DFT results

Task: estimate the PBEsol result for In2Si2O7 (C2/m) (at 3 GPa).
Answer: unit-cell parameter a 6.602 Å, cell length b 8.587 Å, lattice parameter c 4.703 Å, ρ<sub>calc</sub> 5.073 g/cc, mean nearest-neighbor separation 1.717 Å and shortest Si nearest-neighbour distance 1.616 Å
Experimentally, In2Si2O7 (C2/m) has a = 6.626, b = 8.604, c = 4.707 Å (single crystal, 300 K, single-crystal X-ray diffraction, on the paper's own axes). Experimentally, In2Si2O7 (C2/m) at ambient pressure has a density of 5112 kg/m³.

Task: estimate the PET-MAD-S 1.6 (machine-learned potential) result for rock-salt ZrC (remark: without LO-TO splitting).
Answer: maximum zone-center phonon frequency (no LO-TO splitting) 395 1/cm
In experiments on it, the zone-centre TO phonon is 13 THz (zone-centre optical mode, TO and LO not distinguished).

Task: estimate the r2SCAN+rVV10 result for L12 PtNi3 (Pm-3m).
Answer: density of states at the Fermi level 1.322 states/eV per atom, mean carrier speed at the Fermi energy 2.504 10⁵ m/s, spin polarisation near the Fermi level -78.98 % and largest on-site spin moment 0.822 μB

Q: What does PET-OMat-S (machine-learned potential) give for Li<sub>2</sub>PbSrH<sub>6</sub> (P4/mmm)?
A: The formation energy per atom is -0.20 eV per atom.

Task: estimate the PBEsol result for V<sub>2</sub>CoIrSi<sub>8</sub> (R3m).
Answer: ρ<sub>calc</sub> 5.593 g/cc, mean nearest-neighbor separation 2.370 Å, unit-cell parameter a 3.649 Å, lattice parameter c 44.63 Å and average of the 8 shortest interatomic distances from the V site 2.540 Å

Q: What does rev-vdW-DF2 give for Pb<sub>3</sub>SnO<sub>4</sub> (Pm)?
A: The calculated electronic band gap is 1.65 eV.

Task: estimate the PBE result for K2W3O9 (P-3m1) (remark: doubtful: it includes the strain energy of another functional's geometry).
Answer: formation energy per atom -2.23 eV per atom

Q: What does PBE0@PBE give for InGa3Se4 (P3m1)?
A: The calculated lowest direct band-gap energy E<sub>dir</sub> is 1.914 eV.

Task: estimate the r2SCAN+rVV10 result for SrO (P4/nmm) (remark: doubtful: the cell is unstable against strain in DFT).
Answer: C11 -13.13 GPa, C12 257.2 GPa, C13 -13.70 GPa, C33 85.45 GPa and C44 5.64 GPa

Q: What does PBE0@PBE give for HfSiO<sub>4</sub> (I4<sub>1</sub>md)?
A: The calculated lowest direct band-gap energy E<sub>dir</sub> is 6.038 eV.

Task: estimate the PBEsol result for KAgBr2 (P-3m1).
Answer: formation energy per atom -1.08 eV per atom

Q: What does r2SCAN give for Ge<sub>2</sub>SbGaTe<sub>5</sub> (P3m1) (biaxially strained by +1.6% in the (0001) plane, cell otherwise fixed)?
A: The average DOS within approximately ±0.2 eV of the Fermi level is 0.220 states/eV per atom.

Task: estimate the rev-vdW-DF2 result for PbTe (Cmcm).
Answer: m<sub>e</sub>* 0.19 m0
Measurements on PbTe (halite, Fm-3m) find an electron mass of 0.21 m_e (density-of-states).

Task: estimate the LDA result for MoRu (P-6m2).
Answer: average DOS within approximately ±0.2 eV of the Fermi level 0.882 states/eV per atom and mean carrier speed at the Fermi energy 5.221 10⁵ m/s

Task: estimate the PET-OMat-S (machine-learned potential) result for Pd<sub>2</sub>Ag<sub>3</sub>Cu<sub>2</sub>Ga (Pmmm).
Answer: formation energy per atom -0.15 eV per atom

Q: What does LAK give for ordered InP<sub>0.25</sub>Sb<sub>0.75</sub> (Cm) (remark: doubtful: it includes the strain energy of another functional's geometry)?
A: The formation energy per atom is -0.31 eV per atom.

Task: estimate the PBE result for PtNiGeSi (P21/m) (-0.75% biaxial strain in the (100) plane).
Answer: cell volume per atom 14.5 Å3/atom

Q: What does HSE06@PBE give for BAlN2 (P-4m2) (-1.5% biaxial strain in the (001) plane, other dimensions held)?
A: The calculated lowest direct band-gap energy E<sub>dir</sub> is 4.533 eV.

Q: What does MACE-MPA-0 (machine-learned potential) give for ZnHfTa<sub>2</sub>O<sub>8</sub> (P2)?
A: The G<sub>VRH</sub> is 61.89 GPa, the Young's modulus E in the Hill approximation is 164.5 GPa, the Poisson's ratio (Voigt–Reuss–Hill average) is 0.329, the longitudinal sound speed in the polycrystalline material is 5.350 km s⁻¹, the polycrystalline transverse sound velocity is 2.700 km s⁻¹ and the Θ<sub>D</sub> (elastic) is 394.1 K.

Task: estimate the r2SCAN+rVV10 result for SbB<sub>2</sub>As<sub>3</sub> (P-3m1).
Answer: average DOS within approximately ±0.4 eV of the Fermi level 0.292 states/eV per atom

Task: estimate the PBE result for InGa<sub>2</sub>N<sub>3</sub> (Cm).
Answer: cell volume per atom 13.3 Å3/atom

Task: estimate the GW (G0W0@PBE) result for α-cristobalite-like CO<sub>2</sub> (P4<sub>1</sub>2<sub>1</sub>2) (P = 4 GPa).
Answer: calculated electronic band gap 9.65 eV

Task: estimate the PBE result for tetragonal CaCl<sub>2</sub>.
Answer: calculated lowest direct band-gap energy E<sub>dir</sub> 5.306 eV
In experiments on CaCl2 (Pnnm), the band gap is 10.5 eV (single crystal, XPS and quantum yield).

Task: estimate the r2SCAN+rVV10 result for GeGa<sub>2</sub>Sb<sub>2</sub>Se<sub>7</sub> (P3m1).
Answer: cell volume per atom 24.0 Å3/atom